Computed values

## GaBN2 (Aem2), at 1 GPa
DFT (LDA) results
calculated lowest direct band-gap energy E_dir: 3.380 eV

## Y4Hf3Zr3O18 (Cm), external pressure of 5 GPa
GW (G0W0@r2SCAN) results
calculated lowest direct band-gap energy E_dir: 4.466 eV

## CsKIn2F6 (R3)
DFT-r2SCAN results
calculated lowest direct band-gap energy E_dir: 3.682 eV

## SrO2 (I4/mmm), +2% uniaxial strain along [100]
r2SCANh results
calculated lowest direct band-gap energy E_dir: 4.203 eV

## Al2TeSe2 (P1), at the lattice parameters of Ga2TeSe2
DFT-r2SCAN results
calculated lowest direct band-gap energy E_dir: 2.644 eV

## Sr2NaO2I (R-3m)
DFT-r2SCAN results
calculated lowest direct band-gap energy E_dir: 1.859 eV

## Ba4SiBr4 (C2/m)
DFT-HSE06 results
calculated lowest direct band-gap energy E_dir: 0.846 eV

## Rb2MgCdF6 (Fm-3m), biaxial ε_∥ = -1%, (001) plane
HLE16 results
calculated lowest direct band-gap energy E_dir: 7.149 eV

## ZnH12TeO9 (R3)
PBEsol+D3 results
calculated lowest direct band-gap energy E_dir: 4.344 eV

## sodium bismuth sulfide (I4_1/amd), ε_[110] = +0.5%, uniaxial
HSE06@PBE results
calculated lowest direct band-gap energy E_dir: 1.260 eV
expt.: NaBiS2 (alloy, Fm-3m): band gap 1.4 eV (nanostructure, optical absorption)

## Ge2H4O2SSe (Pc)
DSH results
calculated lowest direct band-gap energy E_dir: 4.820 eV

## BaAlBO3F2 (P63/m), at 12 GPa
DFT-HSE06 results
calculated lowest direct band-gap energy E_dir: 9.119 eV
expt.: BaAlBO3F2 (P-62c) at ambient pressure: optical gap 7.52 eV (UV absorption edge)

## IrAsTe (Pca2_1)
DFT-PBEsol results
calculated lowest direct band-gap energy E_dir: 1.216 eV

## Cu2CdSiSe2Te2 (Fmm2)
DFT-HSE06 results
calculated lowest direct band-gap energy E_dir: 1.205 eV

## C28F14S2 (P-1)
DFT-r2SCAN results
calculated lowest direct band-gap energy E_dir: 1.781 eV

## Al4B3P3As4 (R3m)
revPBE0 results
calculated lowest direct band-gap energy E_dir: 2.096 eV